Simulation summary

formula	symmetry	case	measured	method	remark	result
Hf2 S1 Se3 Te2 Zr1	Cm	-	-	rev-vdW-DF2	-	formation enthalpy -1.24 eV/atom
ZrGe2N4	R3m	Al substituting for Ge (3-fold site), 1 in 8	-	r²SCAN	-	energy of substitution -1.28 eV
ScCu5	F-43m	neutral Sc vacancy, 48-atom cell, Cu-rich	-	PBEsol	doubtful	formation enthalpy 2.57 eV
Fe6 Ge2 P1(10-10) surface	P-62m	film thickness 5.5 Å	-	r²SCAN	-	magnetic moment per atom 1.67 Bohr magnetons per atom
Ga1 Mn1 Ni1 Pd1(100) surface	I-4m2	film thickness 9.5 Å	-	r2SCAN+rVV10	-	theoretical electronic band gap 0.00 eV
Ni1 Y2 Zn1	Fm-3m	-	-	r²SCAN	-	electronic density of states near the Fermi level (within about 0.4 eV) 0.644 states/eV per atom
PbI2 (lead iodide)	P3m1	atomically thin sheet, 3-layer-thick film	PbI2 (R-3m): band gap = 2.98 eV (film, 1 layer, scanning tunnelling spectroscopy)	r2SCAN+rVV10	-	theoretical min. direct gap 2.728 eV
B4 Nb3	C2/m	hafnium-for-niobium substitution (Hf(Nb)) (7-fold site), site fraction 1/15	-	r²SCAN	-	electronic density of states near the Fermi level (within about 0.4 eV) 0.273 states/eV per atom
Co2 Si1 Y5	Fmmm	lanthanum-for-yttrium substitution (La(Y)) (5-fold site), site fraction 1/20	-	PBEsol	-	cell length a 10.47 Å; b lattice parameter 10.34 Å; length of lattice vector c 13.09 Å; mean dopant-site bond length (CN = 5) 2.972 Å; atomic volume change ΔΩ/Ω0 0.531 %
Ca1 O5 Sr4(110) surface	I4/m	film thickness 22.6 Å	-	HSE06	-	average nearest-neighbour interatomic distance 2.450 Å; film thickness (nucleus to nucleus) 21.40 Å; min. internuclear distance 2.293 Å
AgAlS2	Pna21	(010) surface, 15.7 Å film	-	mBEEF	-	VBM depth below vacuum 6.47 eV
Al2 In3 Ti3(10-10) surface	P-62m	film thickness 12.8 Å	-	PET-OMat-S (machine-learned potential)	-	surface energy per unit area 1.18 J/m²
Mg2CdY3Au2Ag	Amm2	-	-	PBEsol	-	formation enthalpy -0.60 eV/atom
B1 Co1 La1 N1	P4/nmm	-	-	AM05	-	electronic density of states near the Fermi level (within about 0.4 eV) 0.360 states/eV per atom
4Hb-TaS2	P63/mmc	Sn substituting for Ta (site 2 of 2), 1 in 12	-	LDA	-	electronic density of states near the Fermi level (within about 0.4 eV) 0.512 states/eV per atom
ZnAlAsSe	R3m	Sb substituting for Se, 1 in 7	-	PBEsol	doubtful	total spin magnetic moment of the cell 0.327 μB; largest single-site spin moment (m_max) 0.035 μB
Br4 In1 K3(100) surface	I4/mmm	film thickness 6.5 Å	-	HSE06	-	VBM depth below vacuum 5.22 eV
Hf3 Pt2 S3 Se7	P3m1	neutral platinum vacancy (V(Pt)) (next to 6 S), cell size N_atoms = 45	-	vdW-DF3-opt2	-	theoretical E_LUMO − E_HOMO 0.000 eV
Ca1 Mg3 Zn8	Cm	cadmium-for-magnesium substitution (Cd(Mg)) (next to 3 Ca, 1 Mg and 12 Zn), site fraction 1/9	-	OFR2	-	electronic density of states near the Fermi level (within about 0.4 eV) 0.303 states/eV per atom
Cu1 Ga3 Ti3	C2/m	neutral titanium-on-gallium antisite defect (Ti(Ga)) (next to 1 Cu, 3 Ga and 7 Ti), cell size N_atoms = 42	-	r2SCAN+SOC	-	electronic density of states near the Fermi level (within about 0.4 eV) 0.691 states/eV per atom
Cd1 Se5 Sn4	I4/mmm	-	-	PET-OMat-S (machine-learned potential)	-	V/N 27.1 Å3/atom
Mg5 O6 Zn1	R3	-	-	LDA	-	theoretical largest gap near EF 2.862 eV; theoretical E_LUMO − E_HOMO 2.862 eV
As1 Ga3 In2 Sb4	Imm2	-	-	r2SCAN+D4	-	theoretical electronic band gap 0.00 eV
Cs3NaMo2O8	P-3m1	neutral Cs vacancy (6-fold site), 28-atom cell, from the pure elements	-	PBEsol	-	formation enthalpy 5.66 eV